{"compound": "Ni1 O6 Zn5", "space_group": "P3m1", "method": "DFT (LDA)", "density of states N(E) averaged over approximately EF ± 0.4 eV [states/eV per atom]": 0.198, "spin polarization near the Fermi level [%]": -72.80, "maximum local spin moment [μ_B]": 1.528}
{"compound": "rock-salt cesium chloride", "method": "DFT-PBE", "volume [Å³ per atom]": 44.2, "expt.": "volume = 43.24 Å³/atom (diffraction)"}